DFT results

Within optB88-vdW, B2NAs (P-6m2) is found to have a computed Eg of 0.52 eV.
KLaHf2O6 (P4/mmm, tetragonal) (at p = 6 GPa) was studied in GW (G0W0@PBE), where its computed Eg equals 5.07 eV.
SnGeSe2 (Cmc2_1, orthorhombic) (biaxial ε∥ = +2.4%, (100) plane) was studied in GLLB-SC, where its computed Eg equals 0.67 eV.
Within DFT-r2SCAN, ZnS3 (P-4m2, tetragonal) is found to have a computed Eg of 0.00 eV.
Within DFT-HSE06, In3Ga3P2As4 (Cm, monoclinic) is found to have a computed Eg of 0.78 eV.
β-trisilicon tetranitride (biaxial ε∥ = +1%, (10-10) plane) was studied in HSE06@PBE, where its computed Eg equals 5.58 eV. Measurements on unstrained Si3N4 (amorphous) find a band gap of 4.8 eV (photoelectron spectroscopy).
dicopper oxide (Pn-3m, cubic) (biaxial ε∥ = -1.2%, (001) plane) was studied in HSE03, where its computed Eg equals 1.81 eV. Measurements on unstrained Cu2O (Pn-3m) find a band gap of 2.0 eV (bulk).
Within DFT-PBE, In2GaPAs2 (P3m1) is found to have a computed Eg of 0.00 eV.
Al2TaVO8 (Cm, monoclinic) was studied in r2SCAN+rVV10, where its computed Eg equals 2.54 eV.
Within DFT-PBE, CdZnSSe (Pmm2, orthorhombic) (biaxial ε∥ = -1.6%, (001) plane) is found to have a computed Eg of 0.86 eV. Experimentally, Cd0.5Zn0.5S0.5Se0.5 (wurtzite, P63mc) has a band gap of 2.43 eV (film, 300 K, optical transmission).
Within HSE06@PBE, InGaS2 (P-6m2) (-1.5% uniaxial strain along [1-100]) is found to have a computed Eg of 1.92 eV.
TiPtS4 (P3m1) was studied in LDA (VWN), where its computed Eg equals 0.00 eV.
Within revPBE, LuCu2Tl (Fm-3m, cubic) is found to have a computed Eg of 0.00 eV.
Within PBE+D3(BJ), AlB5N6 (Amm2, orthorhombic) is found to have a computed Eg of 2.27 eV.
In3Ga5Se6S2 (P3m1, trigonal) (biaxial ε∥ = -1%, (0001) plane) was studied in rev-vdW-DF2, where its computed Eg equals 0.75 eV.
Cs2AgYF6 (Fm-3m, cubic) was studied in PBE0@PBE, where its computed Eg equals 6.15 eV.